Simulation summary

GeBiSb₃Te₇ in P3m1, trigonal, under biaxial strain of +1% in the (0001) plane / rev-vdW-DF2 / a-axis lattice constant 4.368 Å / c lattice constant 23.48 Å / ρ_calc 6.591 g/cm^3 / ⟨d_NN⟩ 3.055 Å / smallest first-neighbour distance of antimony 3.038 Å / longest Sb bond length in the first coordination shell 3.206 Å
BiSbTe3 in Immm / DFT-LDA / density of states N(E) averaged over approximately E_F ± 0.2 eV 0.675 states/eV per atom
PbSnS₂, 2D form, biaxial strain ε_∥ = +1.5% / GLLB-SC / hole eff. mass (directional harmonic avg.) 0.590 m0
Li2NaAs in Fm-3m / DFT (PBEsol) / formation enthalpy -0.63 eV atom⁻¹
La₂Y₂Lu₂O₉ in P3m1, trigonal, +1.2% strain applied along the [0001] axis / r2SCAN meta-GGA (remark: doubtful) / hole eff. mass (directional harmonic avg.) 6.623 m0
PbSiP₂ in R3m, rhombohedral / GW (G0W0@PBE) / theoretical minimum direct band gap 1.720 eV
LaIrSi₃ in I4mm, tetragonal / DFT (PBE) / theoretical VBM–CBM gap 0.00 eV [observed: band gap = 0 eV (a metal, no gap)]
InAlAsSb in Pm, monoclinic, +0.75% strain applied along the [100] axis / PET-MAD-S 1.6 (machine-learned potential) / average volume per atom 28.8 A^3/atom
ScInN₂ in P3m1, trigonal / DFT-LDA / lowest optical phonon frequency at Γ (imaginary shown as negative) 123.4 cm^-1 / mean high-frequency relative permittivity 6.822 / directionally averaged long-wavelength refractive index 2.612
palladium (Pd) in Fm-3m, cubic / r2SCAN meta-GGA / density of states N(E) averaged over approximately E_F ± 0.2 eV 2.082 states/eV per atom / average v_F 2.855 10⁵ m/s
Ni₃Te₂ in P2₁/m, monoclinic, under biaxial strain of +0.5% in the (001) plane / DFT (PBEsol) / a-axis lattice constant 6.032 Å / lattice parameter b 3.759 Å / c lattice constant 7.385 Å / ρ_calc 8.558 g/cm^3 / ⟨d_NN⟩ 2.510 Å / smallest first-neighbour distance of nickel 2.477 Å [observed: Ni3Te2 (P21/m): a = 7.538, b = 3.793, c = 6.088 Å (database entry of the structure in J. Alloys Compd. 376, on the paper's own axes)]
cubic barium titanate / vdW-DF-cx (remark: without LO-TO splitting) / highest phonon wavenumber at q = 0 (without LO–TO splitting) 471 cm^-1 [observed: BaTiO3 (tetragonal perovskite, P4mm): highest zone-centre phonon = 520 cm⁻¹ (powder, 300 K, Raman spectroscopy)]